Calculated properties

Within PBE+D3, GeSiC2 [P-4m2] is found to have a theoretical Eg^dir of 1.941 eV.
InGa2N3 [I-4m2] (-1% biaxial strain in the (001) plane) was studied in HSE06@PBE, where its theoretical Eg^dir equals 1.814 eV.
A 2D sheet of BiCl₄Li (in-plane strain: -0.75%, biaxial) was studied in DFT (PBEsol), where its theoretical Eg^dir equals 3.096 eV.
Within GW (G0W0@LDA), wurtzite Si₀.₅Ge₀.₅ [P6₃mc] ([11-20] axis strained uniaxially by +1.2%) is found to have a theoretical Eg^dir of 0.693 eV.
Within hybrid DFT (HSE06), trigonal C₃Si₂Ti [P3m1] is found to have a theoretical Eg^dir of 1.930 eV.
zincblende cadmium(II) sulfide [F-43m] was studied in hybrid DFT (HSE06), where its theoretical Eg^dir equals 1.963 eV. As measured, CdS (F-43m) has a band gap of 2.5 eV.
zincblende cadmium(II) selenide [F-43m] was studied in HSE06@PBE, where its theoretical Eg^dir equals 1.330 eV. Experiment gives it a band gap of 1.7 eV (zincblende, 300 K).
Within HSE06@PBE, cubic perovskite caesium cadmium fluoride (+3.6% shear deformation between [001] and [110]) is found to have a theoretical Eg^dir of 6.274 eV.